DFT results

crystal & space group & case & functional & V/N [Å3/atom] & experiment \\
\hline
WPd$_2$ & Immm & under biaxial strain of +2% in the (001) plane & r2SCAN meta-GGA & 15.2 & - \\
PbZn$_4$Te$_2$Se$_3$ & Cm & - & PET-OMAD-S (machine-learned potential) & 26.8 & - \\
WRh$_2$ & Cmcm & - & SevenNet-0 (machine-learned potential) & 14.7 & - \\
Sn2SiC & P3m1 & - & DFT (PBEsol) & 19.0 & - \\
Pt2Au3 & R-3m & - & OFR2 & 16.2 & - \\
Hf$_8$Rh$_2$AgAu & I4/mmm & - & HISS & 19.7 & - \\
ZrPtAg & I4mm & - & r2SCAN meta-GGA & 18.1 & - \\
RbAlPH & P6$_3$mc & - & B3LYP+SOC & 22.5 & - \\
MgHgZnCdTe$_4$ & Cm & under biaxial strain of -1% in the (010) plane & r2SCAN+D4+SOC & 32.4 & - \\
Ti$_4$InGa & C2/m & - & MS-B86bl & 17.4 & - \\
Cs$_2$RbNbSe$_3$Te & Cm & - & vdW-DF3-opt2 & 38.9 & - \\
PbGeSi6 & Cm & - & optB86b-vdW & 22.9 & - \\
InB$_3$N$_4$ & Cm & under biaxial strain of -0.5% in the (001) plane & DFT (PBEsol) & 8.5 & - \\
CdZn$_3$SeTe$_3$ & Amm2 & under biaxial strain of -0.5% in the (010) plane & DFT (PBEsol) & 27.8 & - \\
Y$_4$Rh$_3$Pd & P4/mmm & - & rMS-RPBEl & 20.5 & - \\
LiScPtSi & F-43m & -2% biaxial strain in the (001) plane & SevenNet-l3i5 (machine-learned potential) & 15.2 & - \\
Hg$_2$SeS & C2/m & - & DFT (PBEsol) & 22.9 & - \\
AgCuTl$_2$S$_4$ & I-42m & under biaxial strain of +3.6% in the (001) plane & SG4 & 23.5 & - \\
Ca$_2$Br$_3$F & Pn-3m & - & r2SCAN+D3(BJ)-ATM & 26.3 & - \\
Mg$_3$CdO$_2$S$_2$ & C2 & - & r2SCAN+rVV10 & 17.1 & - \\
L12 TiIr$_3$ & - & under biaxial strain of +1% in the (111) plane & MACE-MPA-0 (machine-learned potential) & 14.8 & unstrained TiIr3 (Pm-3m): volume 14.36 Å³/atom (diffraction) \\
Sr4CdHgAs4 & Cm & -1% biaxial strain in the (001) plane & DFT (PBEsol) & 27.7 & - \\
Sn$_5$Ge$_4$C$_3$ & Cm & - & HSEsol & 20.1 & - \\
CaLaRuNi & Amm2 & - & DFT (PBEsol) & 22.3 & - \\
CaO$_2$ & C2/c & - & AM05 & 12.3 & - \\
CuAgIn$_2$S$_4$ & I-4 & - & DFT-LDA & 21.8 & - \\
Nb2Pd3 & Immm & +3% uniaxial strain along [010] & MACE-MPA-0 (machine-learned potential) & 16.2 & - \\
Pd2PtSn & P4/mmm & - & HSE12s & 15.9 & - \\
BiSbOS$_2$ & P4/nmm & under biaxial strain of -3% in the (001) plane & SevenNet-l3i5+D3(BJ) (machine-learned potential) & 19.9 & - \\
CdAsO$_2$Cl & P2$_1$/m & - & DFT (PBEsol) & 16.6 & - \\
Cd2AlBiO6 & R3 & - & MACE-MPA-0 (machine-learned potential) & 12.9 & - \\
TaN & P6$_3$/mmc & - & PET-OMat-S (machine-learned potential) & 10.7 & volume 9.89 Å³/atom (diffraction) \\